[DFT-r2SCAN] Pt3ZrSi3Ge [Pm], at 8 GPa: electronic DOS in a window of about ±0.2 eV centered on the Fermi energy = 0.372 states/eV per atom
[PET-OMat-S (machine-learned potential)] TiNbN2 [P2/m]: volume per atom = 10 Å³/atom
[DFT-PBE] Pd3Mn3AsP2 [P-62m]: E_form = -0.3 eV per atom
[DFT-PBEsol] LiNaAs2Se4 [Cm]: unit-cell parameter a = 5.587 angstrom, lattice parameter b = 5.482 angstrom, unit cell dimension c = 11.70 angstrom, calculated density = 4.603 g/cm^3, avg. NN distance rNN = 2.471 angstrom, β angle of the conventional unit cell = 93.83 degrees
[DFT-PBE] cubic perovskite AlLaO3, ε_biax = +2% in the (001) plane, all other strains zero: E_strain = 11.40 meV per atom, mean in-plane stress (negative in compression) = 8.107 GPa
[DFT-PBE] SnZrHfO6 [P3m1], at 5 GPa: unit-cell parameter a = 3.554 angstrom, unit cell dimension c = 8.985 angstrom, calculated density = 8.186 g/cm^3, avg. NN distance rNN = 2.187 angstrom, min. Zr–1NN distance = 2.189 angstrom, largest Zr–ligand distance in the first coordination shell = 2.266 angstrom
[DFT-r2SCAN] NbTaHfN3 [P3m1]: electronic DOS in a window of about ±0.2 eV centered on the Fermi energy = 0.372 states/eV per atom
[DFT-PBEsol] ZnPbSeTe [R3m]: E_form = -0.3 eV per atom
[DFT-PBE] Ga3AlAs2Sb2 [P3m1]: volume per atom = 27 Å³/atom
[DFT-PBEsol] Ca2H3PO6 [P-62m]: theoretical band gap Eg = 1.3 eV
[DFT-PBE] SiGe [R-3m]: VRH shear modulus G = 54.98 GPa, Hill-averaged Young's modulus = 132.3 GPa, elastic tensor component C11 = 154.7 GPa, elastic tensor component C12 = 38.47 GPa, elastic tensor component C13 = 29.63 GPa
[DFT-PBEsol] In6AlAs7 [I-4m2], -3% uniaxial strain along [110]: volume per atom = 27 Å³/atom
[DFT-PBE] CuAg2Ni3 [P3m1]: volume per atom = 14 Å³/atom
[PET-OMat-S (machine-learned potential)] Zr2Pb2N3F3 [Pmmm], at 10 GPa: volume per atom = 14 Å³/atom
[rigid-ion Morse (force field)] stishovite (SiO2) [P42/mnm]: volume per atom = 8 Å³/atom; vs experiment: volume 7.75 Å³/atom (diffraction)
[DFT-PBEsol] InGa5As2N8 [P-42m]: electronic DOS in a window of about ±0.4 eV centered on the Fermi energy = 0.152 states/eV per atom
[PBE+D3] half-Heusler SnAuMg: electronic DOS in a window of about ±0.2 eV centered on the Fermi energy = 0.331 states/eV per atom, average band velocity magnitude at EF = 10.39 10⁵ m/s
[optB86b-vdW] Hf5S3Se7 [Cm] (remark: doubtful): effective mass of electrons = 0.49 m_e
[PET-MAD-S 1.6 (machine-learned potential)] NbTi3Si4 [Pmmm]: VRH shear modulus G = 55.56 GPa, Hill-averaged Young's modulus = 146.8 GPa, Poisson's ratio (Hill) = 0.321, longitudinal wave speed cL in a polycrystal = 6.565 km s⁻¹, transverse elastic wave velocity in the polycrystal = 3.373 km s⁻¹, Debye temperature from elastic wave velocities = 457.8 K
[DFT-PBEsol] Ba2H3NO6 [P-62m]: hole effective mass mh* harmonically averaged over directions = 1.273 m_e
[DFT-r2SCAN] CoMnK2F6 [P4/mmm] (remark: not the ground state): electronic DOS in a window of about ±0.2 eV centered on the Fermi energy = 0.111 states/eV per atom, spin polarization near EF = -27.97 %, largest atomic spin magnetic moment = 4.106 μ_B
[PET-MAD-S 1.6 (machine-learned potential)] PtNiO4, 2D form, +4% in-plane biaxial strain: E_strain = 34.87 meV per atom, avg. in-plane σ2D (tension > 0) = 5.264 N/m
[DFT-PBEsol] PbAsO3 [Fm-3m]: lowest zone-center optical phonon frequency (negative if imaginary) = -153.9 cm⁻¹
[DFT (LDA)] Zn2Mg2S3Se [P3m1]: theoretical band gap Eg = 1.9 eV
[r²SCAN+rVV10] InS [P-6m2]: volume per atom = 26 Å³/atom; vs experiment: InS (Pnnm): volume 23.29 Å³/atom (diffraction)
[DFT (LDA)] GaIn5P6 [Pm]: volume per atom = 24 Å³/atom
[DFT-PBE] Li2GeS3 [Cc], [001], [010] shear strain component = +2.25%: avg. NN distance rNN = 2.281 angstrom, min. S–1NN distance = 2.184 angstrom, largest S–ligand distance in the first coordination shell = 2.626 angstrom
[DFT-PBEsol] ZnGaInO4 [R3m] (remark: without LO-TO splitting): highest-frequency Γ mode without LO–TO splitting = 625 cm⁻¹
[DFT-PBEsol] Zn2CdO3 [P6_3mc]: E_form = -1.3 eV per atom
[RPBE] TiSiC2 [P3m1]: E_form = -0.2 eV per atom
[PW91] AlGa2N3 [P3m1], under uniaxial strain of +3% in the [11-20] direction: volume per atom = 12 Å³/atom
[PBE+U] Fe2MnO5 [Cmcm]: largest atomic spin magnetic moment = 4.320 μ_B